Simulation summary

Formula, Space group, System, Theory, Remark, Result, experimental value
MgZnSi2Sb4, "I-4, no. 82", -, MACE-MPA-0 (machine-learned potential), -, G_H 15.79 GPa; modulus of elasticity (Hill average) 42.57 GPa; c11 60.18 GPa; c12 40.85 GPa; c13 40.02 GPa; c33 58.42 GPa, -
K4RuIrO6, C2, -, SevenNet-l3i5 (machine-learned potential), -, G_H 34.99 GPa; modulus of elasticity (Hill average) 93.35 GPa, -
BaBe3O4, P-62c, -, MACE-MPA-0 (machine-learned potential), -, G_H 68.13 GPa; modulus of elasticity (Hill average) 173.2 GPa; c11 251.6 GPa; c12 94.63 GPa; c13 50.98 GPa; c33 244.1 GPa, -
half-Heusler VFeSb, -, fixed NbFeSb cell, r2SCAN meta-GGA, doubtful, G_H 19.69 GPa; modulus of elasticity (Hill average) 53.25 GPa; c11 148.8 GPa; c12 15.70 GPa; c44 5.87 GPa; largest local spin magnetic moment μ_spin 2.085 μB, -
Ti2MoNi, "P4/mmm, no. 123", -, EAM (force field), -, G_H 59.96 GPa; modulus of elasticity (Hill average) 157.3 GPa; c11 199.7 GPa; c12 112.6 GPa; c13 117.7 GPa; c33 164.9 GPa, -
NbVN2, "Pmm2, no. 25", -, MACE-MPA-0 (machine-learned potential), -, G_H 127.0 GPa; modulus of elasticity (Hill average) 335.7 GPa, -
CsSe2O6, Fd-3m, -, MACE-MPA-0 (machine-learned potential), -, G_H 66.60 GPa; modulus of elasticity (Hill average) 163.3 GPa; c11 190.1 GPa; c12 55.43 GPa; c13 52.46 GPa; c33 193.1 GPa, -
HgZn2SeTe2, "I-4m2, no. 119", -, GGA-PBE, -, G_H 18.43 GPa; modulus of elasticity (Hill average) 48.46 GPa; c11 74.09 GPa; c12 21.75 GPa; c13 35.45 GPa; c33 58.91 GPa, -
TiGeO4, "Cmmm, no. 65", fixed SnGeO4 cell, rigid-ion Morse (force field), -, G_H 110.6 GPa; modulus of elasticity (Hill average) 275.0 GPa; ν_H 0.243; polycrystalline longitudinal elastic wave velocity v_l 8.240 km/s; shear sound speed (polycrystalline) 4.801 km/s; θ_D from the mean sound velocity 720.9 K, -
LiBiO3, R-3c, -, SevenNet-l3i5 (machine-learned potential), -, G_H 54.08 GPa; modulus of elasticity (Hill average) 136.6 GPa; c11 175.0 GPa; c12 64.85 GPa; c13 64.12 GPa; c33 133.8 GPa, -
tetragonal rutile SnO2, -, -, rigid-ion Morse (force field), -, G_H 116.7 GPa; modulus of elasticity (Hill average) 296.1 GPa; c11 302.1 GPa; c12 188.0 GPa; c13 131.3 GPa; c33 421.6 GPa, "shear modulus = 101.7 GPa, Young's modulus = 263 GPa (298 K), C11 = 261.7 GPa (cassiterite (rutile structure), 298 K), C12 = 177.2 GPa (cassiterite (rutile structure), 298 K), C13 = 155.5 GPa (single crystal), C33 = 449.6 GPa (cassiterite (rutile structure), 298 K)"
Cr4NbN5, Immm, -, PET-OMat-S (machine-learned potential), -, G_H 113.3 GPa; modulus of elasticity (Hill average) 290.1 GPa; ν_H 0.280; polycrystalline longitudinal elastic wave velocity v_l 7.476 km/s; shear sound speed (polycrystalline) 4.133 km/s; θ_D from the mean sound velocity 652.3 K, -
ScInN2, "R-3m, no. 166", -, PET-OMat-S (machine-learned potential), -, G_H 94.41 GPa; modulus of elasticity (Hill average) 240.3 GPa; c11 342.0 GPa; c12 107.1 GPa; c13 92.45 GPa; c33 320.2 GPa, -
GaAlAsSb, "R3m, no. 160", -, rev-vdW-DF2, -, G_H 31.33 GPa; modulus of elasticity (Hill average) 78.43 GPa; c11 97.25 GPa; c12 31.90 GPa; c13 26.00 GPa; c33 112.0 GPa, -
Sc2AlN3, "P-3m1, no. 164", fixed Sc2GaN3 cell, PET-OMat-S (machine-learned potential), -, G_H 112.4 GPa; modulus of elasticity (Hill average) 277.1 GPa; c11 356.6 GPa; c12 99.12 GPa; c13 62.97 GPa; c33 392.0 GPa, -
ZnAl2O4, Fd-3m, on the lattice of ZnGa2O4, GGA-PBEsol, -, G_H 93.30 GPa; modulus of elasticity (Hill average) 227.3 GPa; c11 214.4 GPa; c12 94.52 GPa; c44 125.5 GPa, "unstrained ZnAl2O4 (gahnite, Fd-3m): shear modulus = 95.1 GPa (Voigt-Reuss-Hill average, Brillouin scattering); unstrained ZnAl2O4 (spinel, Fd-3m): Young's modulus = 242 GPa (ceramic, fully dense), C11 = 295 GPa (single crystal, 298 K, Brillouin scattering), C12 = 163 GPa (single crystal, 298 K, Brillouin scattering), C44 = 139 GPa (single crystal, 298 K, Brillouin scattering)"